DFT results

| formula | space group | system | theory | remark | result | experiment |
|---|---|---|---|---|---|---|
| ZrNi2P2 (zirconium nickel phosphide) | I4/mmm | (100) in-plane biaxial strain of +0.5% | r2SCAN meta-GGA | - | density of states within about 0.2 eV of the Fermi energy 0.354 states/eV per atom; energy relative to the unstrained structure 0.755 meV/atom; avg. in-plane stress (+ = tension) 1.690 GPa | - |
| intermetallic BaPtSn3 | I4mm | same cell size and shape as BaPtGe3 | HISS+SOC | - | density of states within about 0.2 eV of the Fermi energy 0.217 states/eV per atom | - |
| Sn8PbSi (tin lead silicide) | I-4 | same cell size and shape as Sn8GeSi | HSE06 hybrid DFT | - | density of states within about 0.2 eV of the Fermi energy 0.008 states/eV per atom | - |
| intermetallic NbVAl6 | P4/mmm | - | DFT (PBEsol) | - | density of states within about 0.2 eV of the Fermi energy 0.202 states/eV per atom; shear modulus (VRH average) 107.3 GPa; Hill Young's modulus EH 252.6 GPa; C11 247.6 GPa; C12 100.2 GPa; C13 49.88 GPa | - |
| L10 NiPt | P4/mmm | - | LDA (VWN) | - | density of states within about 0.2 eV of the Fermi energy 1.740 states/eV per atom; ⟨vF⟩ 2.890 10⁵ m/s; spin polarisation of the electronic states near the Fermi level -33.71 %; maximum spin magnetic moment on a single atom 0.617 Bohr magnetons | Ni0.5Pt0.5 (alloy, Fm-3m): ordered moment 0.28 μB (for Ni, magnetic diffuse neutron scattering) |
| ordered Zr0.5Ti0.5Si | Amm2 | - | DFT-LDA | - | density of states within about 0.2 eV of the Fermi energy 0.342 states/eV per atom; ⟨vF⟩ 3.701 10⁵ m/s | - |
| PuCl3 (plutonium chloride) | P6_3/m | (0001) in-plane biaxial strain of +1.5% | HSE06 hybrid DFT | doubtful | density of states within about 0.2 eV of the Fermi energy 0.716 states/eV per atom; spin polarisation of the electronic states near the Fermi level 100 % | - |
| intermetallic TiCo4Cu3 | I4/mmm | same cell size and shape as TiCo4Al3 | optB88-vdW | - | density of states within about 0.2 eV of the Fermi energy 1.055 states/eV per atom; spin polarisation of the electronic states near the Fermi level -78.64 %; maximum spin magnetic moment on a single atom 0.844 Bohr magnetons | - |
| ordered HgS0.5Se0.5 | I4_1/amd | at a pressure of 2 GPa | r2SCAN meta-GGA | - | density of states within about 0.2 eV of the Fermi energy 0.443 states/eV per atom | - |
| intermetallic V2TaSn | Cmcm | same cell size and shape as Ti2TaSn | HSE06 hybrid DFT | - | density of states within about 0.2 eV of the Fermi energy 0.616 states/eV per atom | - |
| AgCoP (silver cobalt phosphide) | F-43m | same cell size and shape as RhCoP | HSE06 hybrid DFT | - | density of states within about 0.2 eV of the Fermi energy 0.246 states/eV per atom; spin polarisation of the electronic states near the Fermi level 20.46 %; maximum spin magnetic moment on a single atom 1.560 Bohr magnetons | - |
| Hf3MoN (hafnium molybdenum nitride) | Pm-3m | - | r2SCAN meta-GGA | - | density of states within about 0.2 eV of the Fermi energy 0.490 states/eV per atom | - |